DFT results

Compound	Symmetry	Case	experiment	Functional	Remark	Result
Rb2AgRhCl6 (11-20)	P-3m1	t_film = 10.4 Å	-	GGA-PBEsol	doubtful: this method may have relaxed the cell to another structure than the given one	ionization potential 5.29 eV
CrAl	P4/nmm	neutral Cr vacancy, 32-atom cell	-	GGA-PBEsol	-	density of states within about 0.4 eV of the Fermi level 0.593 states/eV per atom; spin polarisation near the Fermi level 1.04 %; net spin moment of the cell 0.659 μB; largest spin moment on one atom 0.304 μB
Sr3BiO6	R-3	Sb substituting for Bi, 1 in 4	-	vdW-DF-C09	-	density of states within about 0.4 eV of the Fermi level 1.015 states/eV per atom
SrCuSF	P4/nmm	Se substituting for F, 1 in 8	-	GGA-PBEsol	-	substitution energy 7.06 eV
Au3Ga2Al	-	thin (001)-oriented layer, ~10 Å thick ({001} of the parent tetragonal lattice)	-	HSE12	-	work function 3.99 eV
Co6CuAg	Pmm2	-	-	GGA-PBEsol	-	volume 11.4 Å³ per atom
VPt2Se4Te2	C2/m	S on the Te site, sublattice concentration 1/6	-	r²SCAN+D3(BJ)	-	density of states within about 0.4 eV of the Fermi level 0.334 states/eV per atom; spin polarisation near the Fermi level 43.88 %; net spin moment of the cell 3.708 μB; largest spin moment on one atom 1.732 μB
Sc4CuTe	P21/m	-	-	HSE12s	-	density of states within about 0.4 eV of the Fermi level 0.709 states/eV per atom
SrTeO3 (strontium tellurite)	P21/c	Bi on the Te site, sublattice concentration 1/8	-	GGA-PBEsol	-	net spin moment of the cell 1 μB; largest spin moment on one atom 0.228 μB
BaVN3	Cmcm	(100) surface, 4.2 Å film	-	PBEsol+DMFT	-	theoretical band gap 0.00 eV
ordered Mg0.5Cd0.5Zn2Rh4Ge	I4/mmm	-	-	GGA-PBEsol	-	density of states within about 0.4 eV of the Fermi level 0.350 states/eV per atom; shear modulus (Hill average) 85.37 GPa; Young's modulus (Hill average) 222.8 GPa; highest zone-centre vibration of the computed cell 321.1 cm⁻¹; energy of mixing from MgRh4Zn2Ge and CdRh4Zn2Ge in the P4/mmm structure 1.533 meV/atom; Poisson's ratio (Hill average) 0.305
TaMoC2	P-6	neutral Mo vacancy defect (3-fold site), periodic cell with 36 atoms	-	GGA-PBEsol	-	density of states within about 0.4 eV of the Fermi level 0.334 states/eV per atom
Zn7S5SeTe	R3m	neutral Se-on-S antisite defect (site 1 of 5), 42-atom cell, chemical potentials of the pure elements	-	GGA-PBEsol	-	formation energy 0.28 eV
CsCl-type ruthenium monosilicide	-	Pt on the Ru site, sublattice concentration 1/16	-	BEEF-vdW	doubtful	density of states within about 0.4 eV of the Fermi level 0.373 states/eV per atom
Sr5Mg (10-10)	R32	t_film = 6.0 Å	-	GGA-PBEsol	-	mean distance to the nearest neighbour 3.555 Å; distance between the film's outermost nuclei 5.808 Å; shortest distance between two atoms 3.374 Å
ordered GaP0.25As0.75	Pm	neutral interstitial As, 32-atom cell, chemical potentials of the pure elements	-	HSE06 hybrid DFT	doubtful: it includes the strain energy of another functional's geometry	formation energy 4.68 eV
Nb3Au	P4/mmm	-	Nb3Au (Pm-3n): volume = 17.56 Å³/atom (diffraction)	GGA-PBEsol	-	volume 17.4 Å³ per atom
Rh6CoNiAl8	I4/mmm	-	-	MACE-MPA-0 (machine-learned potential)	-	formation energy -0.97 eV per atom
alpha-iron disilicide	-	Ta on the Fe site, sublattice concentration 1/8	-	AM05	doubtful: it includes the strain energy of another functional's geometry	substitution energy 2.80 eV
La2ScZn	P4mm	-	-	HSE06 hybrid DFT	doubtful: it includes the strain energy of another functional's geometry	formation energy -0.13 eV per atom
Ti3AgCu4	Pmm2	neutral Ti vacancy defect (next to 2 Ag, 7 Cu and 3 Ti), periodic cell with 32 atoms	-	r2SCAN meta-GGA	-	density of states within about 0.4 eV of the Fermi level 0.789 states/eV per atom
CuSnAsS4	Imma	-	-	M06-2X	-	theoretical widest gap near the Fermi level 2.812 eV; theoretical gap between filled and empty levels 2.812 eV
Ag2GaAl6	C2/m	-	-	GGA-PBEsol	-	volume 16.5 Å³ per atom
Ca2Bi2Se5	P-3m1	Lu on the Ca site, sublattice concentration 1/8	-	HSE06+D3(BJ)	-	substitution energy 0.71 eV
Tl2WBr6	I4/m	-	-	BEEF-vdW	-	density of states within about 0.2 eV of the Fermi level 1.220 states/eV per atom
BaCa2Br6 (11-20)	P-31m	t_film = 7.4 Å	-	HSEsol	-	theoretical band gap 5.50 eV
Mg2Ta2Ir3	R-3m	Pt substituting for Ir (11-fold site), 1 in 12	-	GGA-PBEsol	-	substitution energy -0.15 eV
Cd4SnS3Te2	Cm	neutral Cd vacancy defect (site 2 of 4), 30-atom cell, chemical potentials of the pure elements	-	HSE06 hybrid DFT	doubtful: it includes the strain energy of another functional's geometry	formation energy 0.99 eV
MgV2Ga4	I4/mmm	neutral Mg vacancy defect, periodic cell with 28 atoms	-	r2SCAN meta-GGA	-	mean outward shift of the defect site's first shell of neighbours -0.370 Å; largest shift of a host atom 0.370 Å
Sc3Co2Pd (110)	P4/mmm	t_film = 6.7 Å	-	GGA-PBEsol	-	net magnetic moment 0.01 μB per atom
BaMg5Au2	Immm	Ca on the Mg site (2-fold site), sublattice concentration 1/20	-	DFT-LDA	doubtful: it includes the strain energy of another functional's geometry	substitution energy 0.12 eV
Sc3Se	Pnma	La on the Sc site (14-fold site), sublattice concentration 1/24	-	HSE06 hybrid DFT	-	density of states within about 0.4 eV of the Fermi level 0.662 states/eV per atom